r²SCAN predicts that YbCoSi3 (I4mm) has an energy of formation of -0.56 eV per atom.
r2SCAN+U gives ilmenite-type MgMnO3 a net moment of 0.60 μB per atom.
r²SCAN gives BrFGe (Pnma) a net moment of 0.00 μB per atom.
GGA-PBEsol predicts that KNaO3Sn2 (P1) has a net moment of 0.00 μB per atom.
r2SCAN+rVV10 gives ReGaSi (Cmcm) a density of 11.67 g/cm³ and a cohesive energy of 5.58 eV/atom.
GGA-PBEsol predicts that KN3Ti2 (P-3m1) has an electronic permittivity of 10.91, a lowest optical vibration at Γ of 111 cm⁻¹, a highest vibration at Γ, with the longitudinal shift of 669 cm⁻¹ and a mean frequency of the polar vibrations of 204 cm⁻¹.
r2SCAN+rVV10 predicts that strontium plumbate (R3c) has an energy of formation of -1.98 eV per atom. Measurements on SrPbO3 (Pnma) find a formation enthalpy of -949.4 kJ/mol (powder, 298.15 K, isoperibol solution calorimetry in 6M HCl).
r2SCAN+rVV10 predicts that GaGeS3 (R-3) has a volume of 20.2 Å³ per atom.
r²SCAN predicts that BaRe2O8 (I-4m2) has a net moment of 0.00 μB per atom.
r2SCAN+rVV10 predicts that GaITe (Pnnm) (remark: without LO-TO splitting) has a top optical phonon of 236 cm⁻¹.
isotropic Eliashberg theory in PBEsol predicts that AgAu5 (P4/mmm) has a superconducting temperature by isotropic Eliashberg theory of 0.0 K.
HSE predicts that elpasolite Rb2NaYF6 (Fm-3m) has a calculated band gap of 8.70 eV.